formula	space group	system	experiment	functional	remark	highest Γ-point phonon frequency [cm⁻¹]
rhombohedral AlZn₃	R-3m	(0001) biaxial strain, ε_∥ = +3%, ε_⊥ = 0	-	DFT (r2SCAN)	without LO-TO splitting	249
orthorhombic SrPdH₄	Immm	[001]–[100] shear strain: +4.5%	-	DFT (PBEsol)	without LO-TO splitting	1923
tetragonal Ba₂CdWO₆	I4/m	-	Ba2CdWO6 (Fm-3m): highest zone-centre phonon = 845 cm⁻¹ (powder, Raman)	DFT (r2SCAN)	without LO-TO splitting	831
Cd2ZrO4	Pbam	-	-	r2SCAN+D3(BJ)-ATM	without LO-TO splitting	646
monoclinic Sc₂InAlN₄	C2/m	uniaxially strained by -2.4% along [100]	-	DFT (r2SCAN)	without LO-TO splitting	676
Cr6O	P-31m	-	-	DFT-LDA	without LO-TO splitting	608
rhombohedral Sn₂Si₇C	R3m	biaxial ε_∥ = +0.75%, (0001) plane	-	DFT (r2SCAN)	without LO-TO splitting	722
tetragonal Ba₂HfSe₄	I4/mmm	-	-	DFT (PBEsol)	without LO-TO splitting	244
WSi	P4/nmm	-	-	WC	without LO-TO splitting	386
GaNbO4	F-43m	-	-	hybrid DFT (HSE06)	without LO-TO splitting	1049
RbNiPF6	P3	-	-	CHGNet 0.3.0 (machine-learned potential)	without LO-TO splitting	675
Ga3AlAsSb3	Pmm2	-2.4% biaxial strain in the (100) plane	-	DFT (PBEsol)	without LO-TO splitting	340
rhombohedral SiBiSe₃	R-3	-	-	r2SCAN+D3(BJ)	without LO-TO splitting	541
monoclinic SrAl₄O₇	C2/c	biaxial ε_∥ = +1%, (001) plane	-	DFT (PBEsol)	without LO-TO splitting	924
tetragonal Ge	P4₂/mnm	-	Ge (diamond cubic, Fd-3m): highest zone-centre phonon = 300.5 cm⁻¹ (300 K, micro-Raman spectroscopy)	DFT-LDA	without LO-TO splitting	294
trigonal TaNb₂VC₄	P3m1	cell parameters taken from TaNb₂SiC₄	-	DFT (PBEsol)	without LO-TO splitting	678
MoSi2-type Ti₂Pd	-	biaxial ε_∥ = -1.5%, (100) plane	-	hybrid DFT (HSE06)	without LO-TO splitting	332
orthorhombic LiTiZnGa	Pmmm	-	-	PET-MAD-S 1.6 (machine-learned potential)	without LO-TO splitting	367
4H-Ag	-	biaxial ε_∥ = +1%, (0001) plane	-	EAM (force field)	without LO-TO splitting	172
rhombohedral MgCd₄SSe₄	R3m	cell parameters taken from MgZn₄SSe₄	-	DFT (PBEsol)	without LO-TO splitting	381
In4GaAsSb4	Imm2	-1.2% biaxial strain in the (001) plane	-	DFT (PBEsol)	without LO-TO splitting	209
trigonal InGa₂N₂As	P3m1	biaxial ε_∥ = +1.2%, (10-10) plane	-	SevenNet-l3i5 (machine-learned potential)	without LO-TO splitting	502
tetragonal V₂Sn	I4/mmm	biaxial ε_∥ = +1%, (100) plane	-	DFT (r2SCAN)	without LO-TO splitting	277
hexagonal La₂Ni₃Ge	P-6m2	biaxial ε_∥ = +0.5%, (0001) plane	-	MACE-MPA-0 (machine-learned potential)	without LO-TO splitting	206
monoclinic Hf₃Se₄Te₂	C2/m	biaxial ε_∥ = -3%, (100) plane	-	r2SCAN+D3(BJ)	without LO-TO splitting	220
cubic La₃YO	Pm-3m	at p = 0.5 GPa	-	HSE12s	without LO-TO splitting	267
Fr2WOCl5	I4mm	-	-	PET-MAD-S 1.6 (machine-learned potential)	without LO-TO splitting	967
orthorhombic Nb₅Cr	Cmmm	-	-	DFT (PBEsol)	without LO-TO splitting	247
orthorhombic Mo₂Nb₂CN₃	Pmm2	-	-	DFT (PBEsol)	without LO-TO splitting	653
cubic TlKHgTe	F-43m	-	-	DFT (PBEsol)	without LO-TO splitting	122
ScPtCuZn	F-43m	-	-	MACE-MPA-0 (machine-learned potential)	without LO-TO splitting	220
hexagonal BaBr₂	P-62m	+3% strain along the [1-100] axis, no transverse cell relaxation	-	DFT (PBEsol)	without LO-TO splitting	133